At the PBEsol0 level, lead telluride (PbTe) (P6₃/mmc) shows a calculated energy band gap of 1.9 eV. Experiment gives PbTe (phase not stated) a band gap of 0.31 eV (298 K, direct, at L point). According to LDA, Ge2As2STe4 (Cm) (on the lattice of Ge2In2STe4) has a density of states within about 0.2 eV of the Fermi energy of 0.347 states/eV per atom. According to PET-OMAD-S+D3(BJ) (machine-learned potential), 2H-copper gallium oxide (P6₃/mmc) (+1% biaxial strain in the (0001) plane) (remark: without LO-TO splitting) has a highest Γ-point phonon frequency of 759 cm-1. As measured, unstrained CuGaO2 (rhombohedral delafossite, R-3m) has a highest zone-centre phonon of 729 cm⁻¹ (Raman spectroscopy). At the r²SCAN level, As₃Ga₅N₂ (Imm2) (at 6 GPa) shows a calculated energy band gap of 0.0 eV.